{"formula": "SnSbF", "sg": "P-6m2", "xc": "PBE", "remark": "doubtful", "average Fermi velocity [10⁵ m/s]": 7.252}
{"formula": "Mo1 Ru1 V2", "sg": "Fm-3m", "case": "external pressure of 1.5 GPa", "xc": "LDA (VWN)+SOC", "remark": "doubtful", "average Fermi velocity [10⁵ m/s]": 2.892}
{"formula": "L12 ScGa3", "xc": "LDA", "remark": "doubtful", "average Fermi velocity [10⁵ m/s]": 6.873}
{"formula": "FeCoPtNi", "sg": "Pmmm", "case": "+0.75% uniaxial strain along [010]", "xc": "PBEsol", "remark": "doubtful", "average Fermi velocity [10⁵ m/s]": 3.678}
{"formula": "CsCl-type AuZn", "xc": "PBEsol", "remark": "doubtful", "average Fermi velocity [10⁵ m/s]": 15.12}
{"formula": "hexagonal close-packed niobium metal", "xc": "LDA+SOC", "remark": "doubtful", "average Fermi velocity [10⁵ m/s]": 4.589}
{"formula": "Ni2InSb", "sg": "P4/mmm", "xc": "PBE", "average Fermi velocity [10⁵ m/s]": 4.918}
{"formula": "Mo1 Sb1", "sg": "P6_3/mmc", "xc": "revTPSS", "remark": "doubtful", "average Fermi velocity [10⁵ m/s]": 3.521}
{"formula": "hcp tin", "xc": "WC", "remark": "doubtful", "average Fermi velocity [10⁵ m/s]": 13.09}
{"formula": "europium digermanide", "sg": "P6/mmm", "case": "+3% biaxial strain in (0001), no Poisson relaxation", "xc": "LDA", "average Fermi velocity [10⁵ m/s]": 3.021, "largest atomic spin magnetic moment [Bohr magnetons]": 6.505, "E_strained − E_unstrained [meV/atom]": 19.03, "mean in-plane normal stress in the tension-positive convention [GPa]": 4.627}
{"formula": "L12 Pd3Au", "case": "biaxially strained by -2% in the (110) plane", "xc": "PW91", "remark": "doubtful", "average Fermi velocity [10⁵ m/s]": 2.561}
{"formula": "B2 CuZr", "case": "biaxially strained by +1.5% in the (111) plane", "xc": "PBE", "average Fermi velocity [10⁵ m/s]": 3.004, "spin polarization P close to the Fermi level [%]": -9.93, "largest atomic spin magnetic moment [Bohr magnetons]": 0.198, "E_strained − E_unstrained [meV/atom]": 4.045, "mean in-plane normal stress in the tension-positive convention [GPa]": 2.668}
{"formula": "MnTe", "sg": "P63/mmc", "case": "at 4 GPa", "observed": "MnTe (P63/mmc) at ambient pressure: ordered moment = 4.35 μB (single crystal, for Mn, single-crystal neutron diffraction at 90 K)", "xc": "PBEsol", "average Fermi velocity [10⁵ m/s]": 2.794, "largest atomic spin magnetic moment [Bohr magnetons]": 3.325}
{"formula": "In3 Sn1", "sg": "C2/m", "xc": "WC", "average Fermi velocity [10⁵ m/s]": 10.38}
{"formula": "Al1 In1 N1 Sb1", "sg": "P3m1", "xc": "revTPSS", "remark": "doubtful", "average Fermi velocity [10⁵ m/s]": 4.200}
{"formula": "L12 AuCu3", "sg": "Pm-3m", "xc": "r²SCAN", "remark": "doubtful", "average Fermi velocity [10⁵ m/s]": 8.821}